When AlBN2 (P3m1) is calculated with DFT-HSE06, the theoretical energy gap is 5.5 eV.

When ordered Sn0.1Si0.4Ge0.5 (I-4) (-1% uniaxial strain along [001]) is calculated with HSE06@PBE, the theoretical energy gap is 0.9 eV.

We ran revPBE on wurtzite GaP and found that its theoretical energy gap is 1.3 eV. Measurements on GaP (P63mc) find a band gap of 2.19 eV (nanostructure, film, 10 K, photoluminescence excitation).

We ran GW (G0W0 from PBE) on thallium sodium chloride (TlNaCl2) (P4/mmm) and found that its theoretical energy gap is 4.5 eV.

We ran DFT-HSE06 on wurtzite AlSb (P6_3mc) (+0.5% biaxial strain in the (11-20) plane) and found that its theoretical energy gap is 1.5 eV. As measured, unstrained AlSb (sphalerite, F-43m) has a band gap of 1.6 eV (298 K).

We ran DFT-PBEsol on Y3Pd4 intermetallic (R-3) (+1.5% uniaxial strain along [0001]) and found that its theoretical energy gap is 0.0 eV.

When a 2D sheet of Bi5SbSeTe8 (-0.75% uniaxial strain along a shortest lattice vector) is calculated with DFT-PBEsol, the theoretical energy gap is 0.8 eV.

We ran rVV10 on GaB3N2As2 (Pmm2) (at 4 GPa) and found that its theoretical energy gap is 0.3 eV.

When hafnium zirconium tin selenide (HfZrSnSe6) (P3m1) is calculated with PBE0@PBE, the theoretical energy gap is 1.6 eV.

We ran DFT (LDA) on bcc La (at 4 GPa) and found that its theoretical energy gap is 0.0 eV. Experimentally, La (γ, Im-3m) at ambient pressure has a band gap of 0 eV (metallic, no gap).

When bismuth nickel oxide (BiNiO3) (R3c) (+1.6% biaxial strain in the (0001) plane) is calculated with DFT-PBE, the theoretical energy gap is 0.0 eV. Measurements on unstrained BiNiO3 (triclinic distorted perovskite, P-1) find a band gap of 1.1 eV (powder, soft X-ray emission and absorption).

We ran DFT-PBE on platinum cobalt palladium silicide (Pt2CoPdSi8) (R-3m) and found that its theoretical energy gap is 0.0 eV.

We ran DFT-PBEsol on MgV2O6 (C2/m) (+1.6% uniaxial strain along [100]) and found that its theoretical energy gap is 2.5 eV.

We ran DFT-HSE06 on rock-salt CaO (+1% biaxial strain in the (001) plane) and found that its theoretical energy gap is 5.3 eV. In the lab, unstrained CaO (Fm-3m) shows a band gap of 7.0 eV.

We ran DFT-r2SCAN on TlGeI3 (R3m) and found that its theoretical energy gap is 1.1 eV.

When SrAl2TiO6 (P4/mmm) is calculated with DFT (LDA), the theoretical energy gap is 0.3 eV.

When gold indium iodide (AuInI4) (P-3m1) is calculated with DFT-r2SCAN, the theoretical energy gap is 0.0 eV.

When ordered Zr0.8Ti0.2N (R-3m) is calculated with DFT (LDA), the theoretical energy gap is 0.0 eV.

When cubic GaSb is calculated with DFT-r2SCAN, the theoretical energy gap is 0.4 eV. In experiments on GaSb (F-43m), the band gap is 0.75 eV (zincblende, 300 K, direct).

When Y2Ge2Te5 (P3m1) (P3m1 order with 36% unlike pairs) is calculated with rVV10, the theoretical energy gap is 0.0 eV.

We ran PW91 on wurtzite InN (P63mc) (+1% biaxial strain in the (11-20) plane, other dimensions held) and found that its theoretical energy gap is 0.0 eV. In the lab, unstrained InN (P63mc) shows a band gap of 0.7 eV (300 K, direct).

We ran PBE+D3(BJ) on 1T-HfS2 (P-3m1) (-3% biaxial strain in the (0001) plane) and found that its theoretical energy gap is 0.6 eV. Experimentally, unstrained HfS2 (P-3m1) has a band gap of 1.96 eV.

We ran rev-vdW-DF2 on RbNb2O5 (Cmmm) (-2.25% biaxial strain in the (001) plane, other dimensions held) and found that its theoretical energy gap is 0.0 eV.

When Sr3PbF8 (Pm-3m) (on the lattice of Ca3PbF8) is calculated with rSCAN, the theoretical energy gap is 5.6 eV.